{"formula": "scandium disilicide", "sg": "Cmcm", "xc": "DFT-PBEsol", "cell volume per atom [A^3/atom]": 16.2, "expt.": "ScSi2 (P6/mmm): volume = 15.02 Å³/atom (diffraction)"}
{"formula": "LiO", "sg": "F-43m", "xc": "MS2", "calculated bandgap [eV]": 0.00, "expt.": "LiO (P63/mmc): optical gap = 3.0 eV (powder, 295 K, UV/Vis diffuse reflectance)"}
{"formula": "ScBiS₃", "sg": "R3c", "case": "-2% biaxial strain parallel to (0001)", "xc": "DFT-r2SCAN", "cell volume per atom [A^3/atom]": 23.6}
{"formula": "Hf₄Ge₃Sn", "sg": "Cmm2", "xc": "TASK", "near-Fermi-level density of states (DOS, window half-width ≈ 0.2 eV) [states/eV per atom]": 0.474}
{"formula": "B₂AsSb", "sg": "R3m", "xc": "PET-OMAD-S (machine-learned potential)", "elastic stiffness c44 [GPa]": 74.14, "Poisson's ratio (Hill)": 0.206, "calculated Vickers hardness (empirical relation) [GPa]": 12.55, "vL (polycrystal) [km/s]": 6.237, "polycrystalline shear wave velocity [km/s]": 3.795, "θD from elastic constants [K]": 498.5}
{"formula": "LiLuS₂", "sg": "R3̄m", "xc": "DFT-PBEsol", "directional harmonic mean hole mass ⟨1/mh*⟩⁻¹ [m₀]": 0.808, "polycrystalline shear modulus in the Voigt-Reuss-Hill approximation [GPa]": 36.31, "E_VRH [GPa]": 89.21, "elastic stiffness c11 [GPa]": 128.9, "elastic stiffness c12 [GPa]": 31.86}
{"formula": "BaLa2Se3", "sg": "P-3m1", "xc": "OFR2", "remark": "doubtful: the cell isn't fully relaxed", "heat of formation [eV/atom]": -2.17}
{"formula": "In3Ga2P2Bi3", "sg": "R3m", "xc": "DFT-HSE06", "remark": "doubtful: it includes the strain energy of another functional's geometry", "heat of formation [eV/atom]": -0.05}
{"formula": "carbon dioxide", "sg": "Pbcn", "xc": "DD-r²SCANH", "calculated minimum direct band gap [eV]": 11.94}
{"formula": "Na₄HgP₂", "sg": "R3̄m", "case": "-1.5% [0001] uniaxial strain", "xc": "DFT-PBEsol", "remark": "doubtful", "average electron effective mass [m₀]": 0.23}
{"formula": "Sc₂HfZr₂Co₂", "sg": "P1", "case": "-1% [100] uniaxial strain", "xc": "DFT-r2SCAN", "maximum first-shell bond length around zirconium [angstrom]": 2.803, "mean lateral strain ε_lat [%]": 0.332}
{"formula": "LiCaLuF₆", "sg": "P3", "xc": "TM", "average electron effective mass [m₀]": 0.56}
{"formula": "CuHg₂InS₄", "sg": "Cm", "xc": "AM05", "cell volume per atom [A^3/atom]": 23.5}
{"formula": "IrPtRh₄Ni₂Al₈", "sg": "Imm2", "xc": "optB86b-vdW", "near-Fermi-level density of states (DOS, window half-width ≈ 0.4 eV) [states/eV per atom]": 0.457}
{"formula": "NiCdF6", "sg": "R-3", "case": "+2% uniaxial strain along [0001], other dimensions held", "xc": "MN12-SX", "calculated bandgap [eV]": 4.35}
{"formula": "tungsten sulfide tetrabromide", "sg": "P1̄", "xc": "rev-vdW-DF2", "lowest photon energy hν with α ≥ 10 μm⁻¹ [eV]": 1.406, "optical reflectivity at a wavelength of 589 nm [%]": 28.66, "refractive index at 589 nm": 2.911, "absorption index k at 589 nm": 1.013, "refractive index at 193 nm": 1.834, "absorption index k at 193 nm": 1.236}
{"formula": "YB12", "sg": "Fm-3m", "xc": "DFT-HSE06", "near-Fermi-level density of states (DOS, window half-width ≈ 0.4 eV) [states/eV per atom]": 0.066}
{"formula": "V₃N", "sg": "P6̄m2", "case": "lattice fixed to that of Mn₃N", "xc": "HLE17", "near-Fermi-level density of states (DOS, window half-width ≈ 0.2 eV) [states/eV per atom]": 1.247, "average Fermi velocity [10⁵ m/s]": 1.936}
{"formula": "Gd₃Pt₂AuIn₃", "sg": "P6̄2m", "xc": "HSEsol", "calculated bandgap [eV]": 0.00}
{"formula": "MnFe₅GeGa", "sg": "Amm2", "xc": "PBEsol+DMFT", "largest screened d-shell local moment in the paramagnetic phase [Bohr magnetons]": 2.133, "maximum equal-time d-shell moment [Bohr magnetons]": 2.745}
{"formula": "Pd₄Au₅", "sg": "C2/m", "xc": "PET-MAD-S 1.6 (machine-learned potential)", "remark": "without LO-TO splitting", "highest Γ-point phonon frequency [cm⁻¹]": 167}
{"formula": "C₆Al₂Cl₁₀N₂S₄", "sg": "P1̄", "xc": "rVV10", "remark": "doubtful", "directional harmonic mean hole mass ⟨1/mh*⟩⁻¹ [m₀]": 2.659}
{"formula": "SnSi₂", "sg": "P6₄22", "xc": "vdW-DF3-opt1", "cell volume per atom [A^3/atom]": 21.4}
{"formula": "Zr₃Rh₂PdAlIn₂", "sg": "Amm2", "case": "-2% biaxial strain parallel to (001)", "xc": "DFT-PBEsol", "remark": "doubtful", "strain energy Es [meV/atom]": 9.565}